First-principles data

In2SeS2 (R-3m), Sn on In's site by a hydrogen-like model (on r2SCAN+rVV10's band mass) (remark: a hydrogen-like estimate) => donor transition level below the conduction band minimum 0.00 eV, deepest defect level measured from the nearest band edge 0.00 eV
Y2Zr3C2N3 (I4/mmm) by r²SCAN => cell volume per atom 13.5 Å3/atom
Tl4P2O7 (P-3m1) by r²SCAN => magnetization M 0.00 μB per atom
TmAgGe(11-21) surface (P-62m, no. 189) by RPBE => hydrogen adsorption energy calculated with the RPBE functional -0.51 eV, sulfur adsorption energy calculated with the RPBE functional -2.05 eV, difference in energy of adsorption (H minus S) at the GGA-RPBE level 1.53 eV
BeGa<sub>2</sub>O<sub>4</sub>(121) surface (Pnma, no. 62) by r²SCAN => valence band maximum below the vacuum level 7.15 eV
PdCu<sub>47</sub>Ge<sub>6</sub> (P1, no. 1) by r²SCAN => formation enthalpy 0.00 eV atom⁻¹
LuPa3N4 (P4/nmm), (111) surface by r²SCAN => E<sub>surf</sub> 1.83 J/m2
Sr<sub>2</sub>CoGeO<sub>6</sub>(111) surface (P4/mmm, no. 123) by r²SCAN => E<sub>surf</sub> 1.08 J/m2
Cs6PdI4 (R-3c) by r2SCAN+rVV10 => shear modulus 5 GPa, modulus of elasticity in tension 14 GPa
RaBi<sub>2</sub>Te<sub>4</sub> (Pnma, no. 62), neutral vacancy on the radium sublattice, Ra-rich by r2SCAN+rVV10 => defect formation enthalpy ΔH<sub>f</sub> 5.53 eV
AgSc<sub>15</sub>O<sub>16</sub>(SeO<sub>3</sub>)<sub>8</sub> (P1, no. 1) by HSE06 => theoretical bandgap energy 2.13 eV
Rb<sub>2</sub>Te<sub>3</sub> (Immm, no. 71) by LDA => magnetization M 0.00 μB per atom
V4Mo2N7 (P63mc) by r²SCAN => formation enthalpy -0.97 eV atom⁻¹
CaTiF<sub>5</sub> (C2/c, no. 15) by r2SCAN+U+rVV10 => cell volume per atom 14.8 Å3/atom; vs experimental value: volume 14.94 Å³/atom (293 K, diffraction)
MgZnS<sub>2</sub> (P3m1, no. 156) by r²SCAN => hydrogenic donor binding energy 16.8 meV, hydrogenic donor radius 30.0 Å, effective static dielectric constant seen by a point charge 14.3
Cs<sub>3</sub>SeS<sub>4</sub> (P-1, no. 2) by r2SCAN+rVV10 => density 3.72 g/cc, E<sub>compound</sub> − E<sub>competing</sub> phases 51 meV/atom, cohesive energy E<sub>c</sub> 3.08 eV atom⁻¹